{"compound": "3C-silicon carbide", "method": "GFN1-xTB (tight binding)", "Vickers hardness (empirical estimate) [GPa]": 20.74, "longitudinal speed of sound in a polycrystal [km/s]": 11.46, "transverse speed of sound in a polycrystal [km/s]": 6.819, "elastic Debye temperature [K]": 1002, "measured": "Vickers hardness = 26 GPa (β), longitudinal speed of sound = 11.2 km/s (cubic), Debye temperature = 1200 K (3C); SiC (phase not stated): transverse speed of sound = 7.3 km/s"}
{"compound": "theta-tantalum nitride", "space_group": "P6̄m2, no. 187", "system": "ε_biax = +3% in the (0001) plane, all other strains zero", "method": "DFT-LDA", "theoretical band gap [eV]": 0.00, "measured": "unstrained TaN (ε, hexagonal B35): band gap = 0 eV (a metal, no gap)"}
{"compound": "niobium dioxide", "space_group": "P4₂/mnm, no. 136", "system": "at the lattice parameters of VO₂", "method": "GGA-PBEsol", "density of states within about 0.2 eV of the Fermi level [states/eV per atom]": 0.489}
{"compound": "TaVN", "space_group": "P4/nmm", "method": "GGA-PBEsol", "density [g/cm³]": 11.96, "mean distance to the nearest neighbour [Å]": 2.108, "lattice constant a [Å]": 3.044, "lattice constant c [Å]": 7.366, "mean distance from the V site to its first shell of neighbours [Å]": 2.076}
{"compound": "Sr₃Zr₂HfO₉", "space_group": "P4/mmm, no. 123", "method": "r²SCAN", "formation energy [eV per atom]": -3.64}
{"compound": "L12 MnNi3", "space_group": "Pm-3m", "method": "MEAM (force field)", "longitudinal speed of sound in a polycrystal [km/s]": 5.638, "transverse speed of sound in a polycrystal [km/s]": 2.896, "elastic Debye temperature [K]": 430.4}
{"compound": "ordered Mg₀.₁₂₅Cd₀.₁₂₅Zn₀.₇₅O", "space_group": "Cm, no. 8", "method": "GGA-PBEsol", "hole mass (harmonic mean over directions) [m_e]": 0.458}
{"compound": "Mg₂YPO₆", "space_group": "Cc, no. 9", "method": "r²SCAN+rVV10", "remark": "doubtful", "hole mass (harmonic mean over directions) [m_e]": 5.172}
{"compound": "WGeSi₂O₈", "space_group": "C2/m, no. 12", "system": "ε_[010] = +0.5%, uniaxial", "method": "GGA-PBE", "volume [Å³ per atom]": 9.6}
{"compound": "lithium ditungstate", "space_group": "P1̄, no. 2", "system": "(001) biaxial strain, ε = +1%", "method": "optB88-vdW", "volume [Å³ per atom]": 12.5, "measured": "unstrained Li2W2O7 (P-1): volume = 12.26 Å³/atom (diffraction)"}
{"compound": "simple cubic tin", "method": "GGA-PBEsol", "density [g/cm³]": 7.045, "mean distance to the nearest neighbour [Å]": 3.036, "lattice constant a [Å]": 3.036, "mean distance from the Sn site to its 6 nearest neighbours [Å]": 3.036, "measured": "Sn (white, I41/amd): density = 7.265 g/cm³"}
{"compound": "w-aluminum nitride", "system": "+1.12% shear deformation between [11̄00] and [0001]", "method": "GGA-PBE", "energy relative to the unstrained cell [meV/atom]": 0.467, "shear stress [GPa]": 1.258}
{"compound": "alpha-cristobalite-like carbon dioxide", "method": "PET-OMAD-S (machine-learned potential)", "lowest optical phonon at the zone centre (negative if imaginary) [cm⁻¹]": 167.6}
{"compound": "ordered Ga₀.₇₅Al₀.₂₅N", "space_group": "P3m1, no. 156", "system": "(101̄0) biaxial strain, ε = +2.4%", "method": "GGA-PBEsol", "theoretical band gap [eV]": 1.89, "measured": "Ga0.75Al0.25N (alloy, amorphous): optical gap = 4.1 eV (film, from transmission cutoff near 300 nm, UV-visible transmission)"}
{"compound": "ordered In₀.₇₅Ga₀.₂₅Se₀.₇₅S₀.₂₅", "system": "2D sheet, in-plane ε_xx = ε_yy = -1.2%", "method": "HSE06@PBE", "remark": "doubtful", "ionization energy [eV]": 6.42}
{"compound": "antifluorite rubidium sulfide", "system": "(001) biaxial strain, ε = -3%", "method": "HSE06@PBE", "theoretical band gap [eV]": 2.96}